We ran PBEsol+D3(BJ) on Cu$_{2}$HPS$_{4}$ [P1] (remark: doubtful: it includes the strain energy of another functional's geometry) and found that its formation energy per atom is -0.33 eV per atom.

We ran r2SCAN on MgLuCu$_{2}$ [P4/mmm] and found that its volume per atom is 17.3 Å^3/atom.

We ran r2SCAN+SOC on VRh [P4/mmm] and found that its D(E) averaged from about 0.2 eV below to about 0.2 eV above E$_{F}$ is 1.040 states/eV per atom and its mean magnitude of the group velocity on the Fermi surface is 4.526 10⁵ m/s.

We ran SevenNet-l3i5 (machine-learned potential) on Mo$_{2}$Ga$_{2}$C [P6$_{3}$/mmc] (+1.6% uniaxial strain along [0001]) and found that its volume per atom is 14.9 Å^3/atom.

We ran PBEsol on UAs [Pm$\bar{3}$m] and found that its K$_{0}$ is 111 GPa. Experimentally, it has a bulk modulus of 121.6 GPa (8-coordinate, high-pressure phase).

We ran PBEsol on Li$_{3}$CuBr$_{6}$ [R3] and found that its largest single-site spin moment (m$_{max}$) is 0.580 Bohr magnetons.

We ran PBEsol on Sr2ZrNbO6 [C2/m] and found that its θ$_{D}$ from elastic constants is 474.1 K.

When CuGaP2Se6 [P-31c] is calculated with GW (G0W0@HSE06), the theoretical smallest direct gap is 1.369 eV.

We ran HSE06 on Ag$_{2}$SiS$_{3}$ [Cc] (on the lattice of Ag2GeS3) and found that its theoretical smallest direct gap is 2.345 eV.

We ran WC on In [Im$\bar{3}$m] and found that its volume per atom is 25.8 Å^3/atom. Experiment gives In (I4/mmm) a volume of 25.49 Å³/atom (diffraction).

We ran MACE-MPA-0 (machine-learned potential) on Ge5Si4C [Imm2] (+3% biaxial strain in the (001) plane) and found that its volume per atom is 20.1 Å^3/atom.

When TiCr2Ag9 [P4/mmm] (on the lattice of TiCr2Pt9) is calculated with LDA, the magnetic moment per atom is 0.88 Bohr magnetons per atom.

We ran MVS on Hf$_{6}$AlGaN [F$\bar{4}$3m] and found that its D(E) averaged from about 0.2 eV below to about 0.2 eV above E$_{F}$ is 0.788 states/eV per atom.

When PdSnS [Pca2$_{1}$] is calculated with PET-OMat-S (machine-learned potential), the volume per atom is 20.0 Å^3/atom.

When MnFe$_{2}$Ni$_{8}$ [C2/m] (+3.6% uniaxial strain along [100]) is calculated with LDA, the D(E) averaged from about 0.4 eV below to about 0.4 eV above E$_{F}$ is 1.238 states/eV per atom, the spin polarization around the Fermi energy is -24.54 % and the largest single-site spin moment (m$_{max}$) is 2.970 Bohr magnetons.

We ran PET-MAD-S 1.6 (machine-learned potential) on Al$_{4}$As$_{3}$Sb [R3m] and found that its K$_{0}$ is 63 GPa.

When HfVS$_{3}$Te [P3m1] (+1.5% biaxial strain in the (0001) plane) is calculated with TM, the magnetic moment per atom is 0.19 Bohr magnetons per atom.

We ran WC on NiIr$_{7}$ [I4/mmm] and found that its D(E) averaged from about 0.2 eV below to about 0.2 eV above E$_{F}$ is 1.168 states/eV per atom.

We ran PBEsol on PuNTe [P4/nmm] (+1% biaxial strain in the (001) plane) and found that its D(E) averaged from about 0.2 eV below to about 0.2 eV above E$_{F}$ is 1.711 states/eV per atom, its spin polarization around the Fermi energy is 75.52 %, its largest single-site spin moment (m$_{max}$) is 3.938 Bohr magnetons, its ΔE vs. the undeformed cell is 2.060 meV per atom and its ⟨σ$_{∥}$⟩ (tension positive) is 2.006 GPa.

We ran HSE06+BSE on CuCrO$_{2}$ [P6$_{3}$/mmc] (spins parallel) and found that its binding energy E$_{b}$ of the lowest-energy direct exciton is 1.103 eV.

We ran LC-ωPBE on CsSbN$_{2}$ [Fd$\bar{3}$m] and found that its theoretical smallest direct gap is 7.095 eV.

When Sc$_{2}$TiNbGe$_{2}$ [P$\bar{4}$m2] (+1.5% biaxial strain in the (001) plane) is calculated with r2SCAN, the volume per atom is 19.2 Å^3/atom.

When Sc$_{3}$SiS$_{2}$ [Immm] is calculated with LDA, the D(E) averaged from about 0.2 eV below to about 0.2 eV above E$_{F}$ is 0.320 states/eV per atom.

We ran r2SCAN on MgVIr$_{4}$Ga$_{2}$ [P4/mmm] and found that its theoretical E$_{g}$ is 0.00 eV.

We ran PBEsol on Sr$_{2}$LuRuO$_{6}$ [P4/mmm] (remark: not the ground state) and found that its volume per atom is 13.5 Å^3/atom. Experimentally, Sr2LuRuO6 (P21/c) has a volume of 13.36 Å³/atom (diffraction).

We ran PET-MAD-S 1.6 (machine-learned potential) on SbNO [I2$_{1}$2$_{1}$2$_{1}$] (-1.5% uniaxial strain along [001]) and found that its volume per atom is 20.4 Å^3/atom.

We ran AM05 on NiTaNb$_{2}$W$_{4}$ [C2/m] and found that its theoretical E$_{g}$ is 0.00 eV.

We ran HSE06 on Ca$_{4}$SbS$_{2}$Cl [I4/mmm] (on the lattice of Ca4AsS2Cl) and found that its elastic stiffness constant C$_{33}$ is 110.2 GPa, its elastic stiffness constant C$_{44}$ is 25.00 GPa, its Poisson's ratio ν$_{H}$ in the Hill approximation is 0.251, its v$_{L}$ (polycrystal) is 5.740 km/s, its shear sound speed (polycrystalline) is 3.310 km/s and its θ$_{D}$ from elastic constants is 376.6 K.

We ran PET-OMAD-S (machine-learned potential) on Zr3TiSe4 [Fdd2] and found that its volume per atom is 18.7 Å^3/atom.

We ran PBEsol on cubic RbCdCl$_{3}$ and found that its polycrystalline shear modulus in the Voigt-Reuss-Hill approximation is 14.84 GPa, its Young's modulus (Voigt–Reuss–Hill average) is 39.09 GPa, its elastic stiffness constant C$_{11}$ is 65.70 GPa, its elastic stiffness constant C$_{12}$ is 20.51 GPa, its elastic stiffness constant C$_{44}$ is 11.13 GPa and its Poisson's ratio ν$_{H}$ in the Hill approximation is 0.317.

We ran r2SCAN on Zr$_{2}$WTi$_{2}$C$_{5}$ [R3m] (-1% uniaxial strain along [0001]) and found that its volume per atom is 11.3 Å^3/atom.

When TiSHCl [R3m] (-1.6% biaxial strain in the (0001) plane) is calculated with HSE06+D3, the unit-cell edge length a is 3.188 Å, the c-axis length is 19.31 Å, the mass per unit volume is 3.410 g cm⁻³, the mean NN distance is 2.146 Å, the shortest Ti–X distance (X in the first shell) is 1.841 Å and the distance from Ti to its farthest first-shell neighbor is 1.841 Å.